1. tetragonal aluminum arsenide [P4$_{2}$/mnm]: PET-OMAD-S (machine-learned potential) (remark: without LO-TO splitting) highest-frequency Γ mode without LO–TO splitting 370 cm^-1 [observed: AlAs (zinc blende, F-43m): highest zone-centre phonon 363 cm⁻¹ (Raman)]
2. rhombohedral NaMgZnBO$_{3}$Br$_{2}$ [R3]: SevenNet-l3i5 (machine-learned potential) (remark: without LO-TO splitting) highest-frequency Γ mode without LO–TO splitting 1222 cm^-1
3. AgF [P63/mmc]: DFT-r2SCAN (remark: without LO-TO splitting) highest-frequency Γ mode without LO–TO splitting 342 cm^-1
4. orthorhombic distrontium cuprate [Immm]: PET-MAD-S 1.6 (machine-learned potential) (remark: without LO-TO splitting) highest-frequency Γ mode without LO–TO splitting 520 cm^-1
5. trigonal NbTi$_{5}$C$_{6}$ [P$\bar{3}$m1], +3% strain applied along the [0001] axis: GFN1-xTB (tight binding) (remark: without LO-TO splitting) highest-frequency Γ mode without LO–TO splitting 616 cm^-1
6. orthorhombic Cd$_{2}$HgTe$_{3}$ [Imm2]: DFT-r2SCAN (remark: without LO-TO splitting) highest-frequency Γ mode without LO–TO splitting 149 cm^-1
7. Ba2ScAgO4 [P4/mmm]: MACE-MPA-0 (machine-learned potential) (remark: without LO-TO splitting) highest-frequency Γ mode without LO–TO splitting 545 cm^-1
8. InGeTe [R-3m], on the lattice of InSnTe: r²SCAN+rVV10 (remark: without LO-TO splitting) highest-frequency Γ mode without LO–TO splitting 223 cm^-1